Ta4VC5 (C2/m) was studied in DFT (r2SCAN), where its lattice parameter along the a axis equals 10.38 Å, its lattice constant b equals 3.123 Å, its unit-cell edge length c equals 7.658 Å, its D_calc equals 12.82 g cm⁻³, its average nearest-neighbor distance ⟨d_NN⟩ equals 2.164 Å and its interaxial angle β in the conventional cell equals 119.4 deg.
Within DFT (r2SCAN), In2Ga4As5Sb (P3m1) (-1% uniaxial strain parallel to [11-20]) is found to have an average strain perpendicular to the loading direction of 0.236 %.
Within DFT (PBE), L10 NiFe (P4/mmm) (+1.5% uniaxial strain along [001]) is found to have an average strain perpendicular to the loading direction of -0.481 %.
Within rev-vdW-DF2, MgSnSSe (P-6m2) (at 3 gigapascals) (remark: doubtful: the gap is so narrow that the bands may be crossed or inverted) is found to have a calculated lowest direct bandgap of 0.364 eV.
Mg2Cd2Zn3O7 (R3m) (under biaxial strain of -1.2% in the (0001) plane) was studied in DFT (PBE) (remark: doubtful: the gap is so narrow that the bands may be crossed or inverted), where its calculated lowest direct bandgap equals 0.080 eV.
Within DFT (PBEsol), CuZn2O3 (P3m1) is found to have an electronic DOS in a window of about ±0.4 eV centered on the Fermi energy of 0.445 states/eV per atom.
Within DFT (r2SCAN), Co4GeSi3 (R3) (-1.2% biaxial strain in the (10-10) plane) is found to have a calculated energy band gap of 0.00 eV.
Within DFT (PBEsol), a sheet of WCrO6 (+2% biaxial strain in its plane) (remark: doubtful) is found to have an electron affinity χ of 8.14 eV.
Within PBEsol+D3(BJ), a 2D sheet of Sn3GeS8 (uniaxial strain ε_xx = +3%, x ∥ shortest lattice vector) is found to have an electron effective mass m* of 0.40 m0.
Bi3Se4 (R-3m) was studied in revPBE+D3(BJ), where its calculated energy band gap equals 0.00 eV.
corundum-type diindium trioxide (R-3c) (at 2 gigapascals) was studied in MACE-MPA-0 (machine-learned potential), where its atomic volume equals 13.1 A^3/atom. When In2O3 (R-3c) at ambient pressure is measured, the volume is 12.61 Å³/atom (diffraction).
tungsten(VI) sulfide (P4/ncc) (at 6 gigapascals) was studied in DFT (PBEsol), where its atomic volume equals 19.9 A^3/atom.
Sn2GeN4 (P21/m) was studied in DFT (r2SCAN), where its atomic volume equals 15.2 A^3/atom.
Cd3S2Se (I-4m2) was studied in Stillinger-Weber (force field), where its bulk modulus B_0 equals 58 GPa.
Within DFT (PBE), a 2D sheet of elemental phosphorus (isotropic in-plane strain of +0.8%) (remark: without LO-TO splitting) is found to have a highest phonon wavenumber at q = 0 (without LO–TO splitting) of 453 1/cm.
Within DFT (LDA), Pb4SnSe5 (I4/mmm) is found to have a lattice parameter along the a axis of 4.254 Å, a unit-cell edge length c of 30.10 Å, a D_calc of 8.184 g cm⁻³, an average nearest-neighbor distance ⟨d_NN⟩ of 2.989 Å, a d_min(Sn–first shell) of 2.946 Å and a longest Sn–neighbour distance in the first coordination sphere of 3.008 Å.